{"formula": "cubic perovskite TlMnCl3", "sg": "Pm-3m, #221", "xc": "vdW-DF-cx", "remark": "in its own antiferromagnetic order", "total magnetic moment per atom [μB per atom]": 0.00}
{"formula": "XA-type Fe2CoSi", "experimental value": "saturation moment per atom = 1.3 μB (polycrystal, 1.8 K, SQUID magnetometry)", "xc": "PBE0", "remark": "in its own antiferromagnetic order", "total magnetic moment per atom [μB per atom]": 0.00}
{"formula": "hedenbergite (CaFeSi2O6)", "xc": "PBE+D3", "remark": "in its own antiferromagnetic order", "total magnetic moment per atom [μB per atom]": 0.00}
{"formula": "WAl4", "sg": "Cm", "xc": "PBE", "total magnetic moment per atom [μB per atom]": 0.00}
{"formula": "B2 YRh", "sg": "Pm-3m", "xc": "r2SCAN", "total magnetic moment per atom [μB per atom]": 0.00}
{"formula": "URu2Si2", "sg": "I4/mmm, #139", "xc": "PBE", "remark": "in its own antiferromagnetic order", "total magnetic moment per atom [μB per atom]": 0.00}
{"formula": "trirutile CoSb2O6", "xc": "revPBE", "remark": "in its own antiferromagnetic order", "total magnetic moment per atom [μB per atom]": 0.00}
{"formula": "α-MnAs", "sg": "P6_3/mmc, #194", "experimental value": "saturation moment per atom = 1.7 μB (NiAs type)", "xc": "PBE", "total magnetic moment per atom [μB per atom]": 1.43}
{"formula": "Na2Ti2As2O", "sg": "I4/mmm", "xc": "HSEsol", "remark": "in its own antiferromagnetic order", "total magnetic moment per atom [μB per atom]": 0.00}
{"formula": "Pd2Si", "sg": "P-62m, #189", "xc": "rVV10", "total magnetic moment per atom [μB per atom]": 0.00}
{"formula": "VMoO5", "sg": "P4/n, #85", "xc": "PBE+D3", "remark": "D3 may have made this false; in its own antiferromagnetic order", "total magnetic moment per atom [μB per atom]": 0.00}
{"formula": "Cu3CdTi4O12", "sg": "Im-3, #204", "xc": "revPBE", "remark": "in its own antiferromagnetic order", "total magnetic moment per atom [μB per atom]": 0.00}
{"formula": "body-centered cubic Mo", "xc": "r2SCAN+D4", "total magnetic moment per atom [μB per atom]": 0.00}
{"formula": "franklinite (ZnFe2O4)", "xc": "BEEF-vdW", "remark": "in its own antiferromagnetic order", "total magnetic moment per atom [μB per atom]": 0.00}
{"formula": "inverse Heusler Fe2CoGa", "experimental value": "Fe2CoGa (L2_1, Fm-3m): saturation moment per atom = 1.27 μB", "xc": "optB86b-vdW", "total magnetic moment per atom [μB per atom]": 1.28}
{"formula": "FeOCl", "sg": "Pmmn, #59", "xc": "HSEsol", "remark": "in its own antiferromagnetic order", "total magnetic moment per atom [μB per atom]": 0.00}